DFT results

Crystal, Space group, Case, Theory, Remark, Result, observed
WMoVSe6, -, "Mo_Se⁰ center (next to 2 Mo and 1 W) in a sheet, simulation box of 27 atoms", r2SCAN meta-GGA, doubtful, out-of-plane distance between the outermost atoms 3.498 Å; average nearest-neighbor outward relaxation at the defect site 0.030 Å; max. displacement of host atoms 0.180 Å, -
NbWS2Te2, Cm, -, HSEsol, -, electronic density of states near the Fermi level (within about 0.4 eV) 0.423 states/eV per atom, -
MnPdNi4, F-43m, "N_i⁰ center, simulation box of 24 atoms", r2SCAN meta-GGA, doubtful, net spin magnetization integrated over the cell 24.43 Bohr magnetons, -
CsHgInCl6(11-20) surface, P312, 10.1 Å thick film, r2SCAN meta-GGA, -, specific surface energy 0.14 J/m^2, -
Cr4SnSe8, F-43m, "Vac_Cr⁰ center, pure-element reservoirs, 26-atom supercell", HSE06 hybrid DFT, doubtful: it includes the strain energy of another functional's geometry, E_f 4.08 eV, -
Th2S2SeH2, -, freestanding sheet, DFT (PBEsol), -, electron affinity 4.56 eV, -
NaLiV2Se3S, C2/m, -, evGW@r2SCAN, -, computed bandgap energy 0.72 eV, -
In4Ga2P3As3, P-4m2, "Vac_In⁰ center (site 2 of 2), pure-element reservoirs, 24-atom supercell", HSE06 hybrid DFT, doubtful: it includes the strain energy of another functional's geometry, E_f 4.03 eV, -
TlMnAlF6, P312, "neutral H interstitial, 27-atom cell, from the pure elements", HSE06 hybrid DFT, doubtful: it includes the strain energy of another functional's geometry, E_f 2.10 eV, -
Mo5Se9Te, Cm, "sheet, 1 layer", rev-vdW-DF2, -, computed bandgap energy 1.46 eV, "MoSe1.8Te0.2 (alloy, P63/mmc): optical gap = 1.49 eV (1 layer, photoluminescence peak)"
SrGa2O4, I-42d, "Vac_O⁰ center, pure-element reservoirs, 28-atom supercell", DFT (PBEsol), -, E_f 4.38 eV, -
Ba2V2Ni2As3P, C2, -, r2SCAN meta-GGA, -, average bond length from P to its 4 closest atoms 2.307 Å; average bond length from As to its 4 closest atoms 2.422 Å, -
CaPdNiP2, I-4m2, -, HSE06 hybrid DFT, -, electronic density of states near the Fermi level (within about 0.2 eV) 0.316 states/eV per atom, -
Sr2Te3Se3, Cm, -, mTASK, -, m_e* 0.70 mₑ, -
MgYGe, I4/mmm, -, DFT (PBEsol), -, bulk modulus K 71 GPa, -
Ba3Au4Al4, I-42m, "Au_i⁰ center, simulation box of 33 atoms", HSE06 hybrid DFT, -, electronic density of states near the Fermi level (within about 0.4 eV) 0.455 states/eV per atom, -
In2Bi2Te5, P-3m1, "Pb_In center, site fraction 1/8", r2SCAN+D3(BJ), -, a-axis length 4.349 Å; c lattice constant 18.06 Å; average distance from the dopant site to its 3 nearest neighbors 3.000 Å; relative change in mean atomic volume 1.236 %, -
2H-NbSe2, P63/mmc, "Ca substituting for Nb, 1 in 8", HSE06+D3(BJ), "doubtful: the cells may differ in a second way, such as a distortion that only some of them made, so their differences needn't come from the stated change", electronic density of states near the Fermi level (within about 0.4 eV) 0.431 states/eV per atom, -
Y4CuSeS2, P2/m, "P_Se center, site fraction 1/4", DFT (PBEsol), -, electronic density of states near the Fermi level (within about 0.4 eV) 0.512 states/eV per atom, -
Ca3ZnAl3Ge2, P31m, "As_Ge center, site fraction 1/6", r2SCAN meta-GGA, -, electronic density of states near the Fermi level (within about 0.4 eV) 0.306 states/eV per atom, -
MoIr, -, "(110)-oriented film, ~10 Å thick ({100} of the parent cubic lattice), outermost Ir replaced by Co", vdW-DF, doubtful, largest atomic spin magnetic moment 0.704 Bohr magnetons, -
Nb5Mo4Co(1 1 0) surface, P4/mmm, 4.5 Å thick film, r2SCAN meta-GGA, -, electron work function 4.42 eV, -
CuSiO3, Pmma, "Mg_Si center, doped with 12.5% magnesium", mBEEF, not the ground state, computed largest E_g near the Fermi energy 0.561 eV; computed energy gap between occupied and unoccupied states 0.276 eV, "undoped CuSiO3 (dehydrated dioptase, R-3): band gap = 3.52 eV (powder, 300 K, UV-VIS reflectance)"
Pt4LiCu11, Ama2, widely separated impurity pair, r2SCAN meta-GGA, -, shortest Li–Li distance 4.504 Å, -